DFT results

Formula; Space group; System; experiment; Functional; Result
orthorhombic KLaHf₂O₆; Amm2, No. 38; -; -; MACE-MPA-0 (machine-learned potential); lowest q = 0 optical phonon frequency ν_opt (minus sign if imaginary) -30.91 cm-1
NiAs-type CrTe; P63/mmc; -; ordered moment = 2.45 μB (NiAs type, for Cr); DFT-PBEsol; "DOS within ~0.2 eV of EF 0.724 states/eV per atom; ⟨vF⟩ 3.745 10⁵ m/s; electron spin polarization in an energy window around EF 43.10 %; largest on-site spin moment 3.188 μ_B"
tetragonal InGaAl₂P₄; P4̄m2, No. 115; -; -; DFT-r2SCAN; Debye temperature from elastic constants 440.2 K
tetragonal PtAg; P4/mmm, No. 123; -; -; DFT-PBE; atomic volume 16.5 Å^3/atom
cubic double perovskite Sr2MnMoO6; Fm-3m; -; Sr2MnMoO6 (P21/c): volume = 12.81 Å³/atom (diffraction); SevenNet-l3i5 (machine-learned potential); atomic volume 13.4 Å^3/atom
WMo2Si6; C222; +3% biaxial strain in the (010) plane; -; DFT-PBEsol; "strain-induced change in total energy 36.12 meV per atom; avg. in-plane stress (+ = tension) 14.04 GPa"
rhombohedral LaBi₂AlO₆; R3, No. 146; at 7.5 GPa; -; PBE+D3(BJ); theoretical energy gap 2.69 eV
trigonal RhCo; P3m1, No. 156; -; -; DFT-PBEsol; "length of lattice vector a 2.603 Å; length of lattice vector c 8.272 Å; mass density 11.07 g/cm³; average nearest-neighbour interatomic distance 2.485 Å; distance from cobalt to the closest atom in its first coordination shell 2.410 Å; first-shell Co bond distance (max.) 2.603 Å"
tetragonal RuPdZnPb; P4mm, No. 99; biaxial ε∥ = -0.8%, (001) plane; -; DFT-PBEsol; "length of lattice vector a 3.200 Å; length of lattice vector c 6.224 Å; mass density 12.51 g/cm³; average nearest-neighbour interatomic distance 2.693 Å; distance from palladium to the closest atom in its first coordination shell 2.676 Å; first-shell Pd bond distance (max.) 3.390 Å"
orthorhombic Sb₂Se₃; Pnma, No. 62; biaxial ε∥ = +0.75%, (100) plane; unstrained Sb2Se3 (orthorhombic, Pnma): band gap = 1.2 eV (0 K, approximate); PBEsol+D3; theoretical energy gap 0.79 eV
tetragonal Sc₂Ru₃Ni₃C₂; P4̄m2, No. 115; biaxial ε∥ = -2%, (001) plane; -; DFT-PBE; atomic volume 12.3 Å^3/atom
cubic Na₃CaYSe₄; P4̄3m, No. 215; -; -; SevenNet-l3i5 (machine-learned potential); lowest q = 0 optical phonon frequency ν_opt (minus sign if imaginary) 38.96 cm-1